Sb2O3 in Pccn by MACE-MPA-0 (machine-learned potential) (remark: doubtful: it includes the strain energy of another functional's geometry) → enthalpy of formation -1.5 eV atom⁻¹; vs expt.: formation enthalpy = -708.6 kJ/mol (valentinite, 298.15 K)
Pb4SSe2Te in F222 by HSE → strong-absorption onset (α = 10 μm⁻¹) 1.808 eV, 589 nm reflectivity 51.97 %, optical constant n at 589 nm 5.827, optical constant n at 193 nm 0.802, k at 193 nm 1.424
VPd2 in Immm by MVS → computed electronic band gap 0.0 eV
Gd2CN2O2 in P-3m1 by GGA-PBEsol (remark: doubtful) → electron effective mass 7.35 m₀
NbAu2 in P6/mmm by r²SCAN → cell volume per atom 17 A^3/atom; vs expt.: volume = 16.69 Å³/atom (diffraction)
Hf4InGa in C2/m by TM (remark: doubtful: it includes the strain energy of another functional's geometry) → enthalpy of formation -0.3 eV atom⁻¹
Ti2ZrO6 in P-3m1 by GGA-PBEsol → enthalpy of formation -3.1 eV atom⁻¹
NaLaTi2O6 in P4/mmm by GGA-PBEsol (remark: doubtful) → electron effective mass 0.60 m₀
Sr2ZrTiO6 in P2_1/c by GGA-PBEsol → cell volume per atom 13 A^3/atom
PbMn4Se2Te3 in I-4m2 by WC → magnetic moment 2.0 Bohr magnetons per atom
epsilon-Cu3Sn in Pmmn, -2.4% uniaxial strain along [010] by PET-OMAD-S (machine-learned potential) → total energy per atom referenced to zero strain 2.998 meV per atom, uniaxial stress (tension positive) -3.084 GPa
AgTlVF6 in F-43m by r²SCAN → lattice parameter a 8.510 Å, calculated density 5.143 g cm⁻³, ⟨d_NN⟩ 2.046 Å
CaMgPd2Si2 in P-3m1 by PET-OMat-S (machine-learned potential) → enthalpy of formation -0.7 eV atom⁻¹
LaInHgSe3 in Cmcm by WC → computed lowest direct bandgap 1.187 eV
BaAg2Ge2 in I4/mmm, +2.4% [100] uniaxial strain by MVS → DOS near E_F (about ±0.2 eV) 0.368 states/eV per atom
SrCaSnPbTe4 in P2/m, +1% [010] uniaxial strain by Hartree-Fock → computed electronic band gap 6.4 eV
CdS in P6_3mc by Stillinger-Weber (force field) → cell volume per atom 25 A^3/atom; vs expt.: CdS (F-43m): volume = 24.81 Å³/atom (diffraction)
MnCoNi2 in Pmmm by GGA-PBEsol → enthalpy of formation 0.0 eV atom⁻¹
HfNbGaC in Pm by GGA-PBEsol → computed electronic band gap 0.0 eV
V3Te4 in C2/m, sheared by +1.5% between the [100] and [010] axes by r²SCAN → DOS near E_F (about ±0.2 eV) 0.545 states/eV per atom, spin polarization around the Fermi energy 16.96 %, largest local magnetic moment (spin contribution) 2.229 μB
K2NaNF6 in Fm-3m by HSE → calculated density 2.867 g cm⁻³, ⟨d_NN⟩ 2.055 Å, lattice parameter a 8.097 Å, mean K-site bond distance (CN = 12) 2.872 Å
MoC in P63/mmc by MACE-MPA-0 (machine-learned potential) → cell volume per atom 12 A^3/atom
cubic double perovskite Ba2YNbO6, +0.5% [111] uniaxial strain by GGA-PBEsol → frequency of the lowest Γ-point optical mode (negative values denote imaginary frequencies) -102.3 cm^-1, mean electronic dielectric constant ε_∞ 4.877, long-wavelength index of refraction (isotropic average) 2.208, extraordinary minus ordinary refractive index 0.001
NbW2Al6 in C222, under 6 GPa pressure by r²SCAN → lattice parameter a 4.820 Å, b lattice parameter 8.347 Å, unit-cell parameter c 6.753 Å, calculated density 7.608 g cm⁻³, ⟨d_NN⟩ 2.616 Å, mean Nb-site bond distance (CN = 10) 2.745 Å
NaAg2PS4 in I-42m by PET-OMat-S (machine-learned potential) → frequency of the lowest Γ-point optical mode (negative values denote imaginary frequencies) 26.92 cm^-1
TiNiCo6 in I4/mmm by r²SCAN (remark: doubtful) → computed electronic band gap 0.0 eV
NaLi2AcBi2 in P-3m1 by B1WC → computed lowest direct bandgap 1.531 eV
BaCa2Cd in Cmcm by SCAN → computed electronic band gap 0.0 eV
Ti6W5Ru in Immm by r²SCAN → enthalpy of formation 0.0 eV atom⁻¹
IrCoZnGa in F-43m by GGA-PBEsol → DOS near E_F (about ±0.2 eV) 0.424 states/eV per atom, mean Fermi speed 5.320 10⁵ m/s, polycrystalline shear modulus in the Voigt-Reuss-Hill approximation 85.36 GPa, Young's modulus (Voigt–Reuss–Hill average) 226.6 GPa, elastic constant C11 293.6 GPa, elastic constant C12 181.0 GPa
Mn3Pt7 in C2/m, ferromagnetic order by GGA-PBEsol → enthalpy of formation -0.3 eV atom⁻¹
C8H4N2Se2 in P2_1/c by HSE06+D3 → cell volume per atom 13 A^3/atom